First-principles data

According to M06-SX, MoLa6S12 [R-3] has a calculated band gap of 1.27 eV.

At the DFT-r2SCAN level, Bi6O8S [R-3] shows a formation energy of -1.18 eV/atom.

At the r²SCAN+D3(BJ) level, gamma-indium monoselenide (remark: without LO-TO splitting) shows a highest zone-center phonon of 228 cm-1. Experiment gives it a highest zone-centre phonon of 227 cm⁻¹ (gamma (layered), Raman).

At the DFT-r2SCAN level, Si7C [Pmm2] (-1.2% uniaxial strain along [010]) shows a volume of 17.1 Å³/atom.